First-principles data

Kr (krypton) [Fm-3m, cubic], (111)-plane biaxial strain: +3%; mBEEF (remark: doubtful); directionally averaged hole effective mass (harmonic mean) 3.011 m_e
Ag<sub>4</sub>La<sub>3</sub>SbO<sub>4</sub>S<sub>4</sub> [I4mm, tetragonal]; r2SCAN; directionally averaged hole effective mass (harmonic mean) 1.130 m_e
YCrO3 [Pnma], +1.6% uniaxial strain along [100]; PBEsol (remark: not the ground state); directionally averaged hole effective mass (harmonic mean) 2.225 m_e; highest spin magnetic moment among all atomic sites 2.730 μB; strain energy E<sub>s</sub> 1.854 meV/atom; uniaxial stress (tension positive) 3.647 GPa [measured: YCrO3 (Pnma): ordered moment 2.45 μB (for Cr, at 12 K, by neutron diffraction, on a powder)]
Sr2ZnO3 [P-3m1]; LMBJ (remark: doubtful); directionally averaged hole effective mass (harmonic mean) 1.361 m_e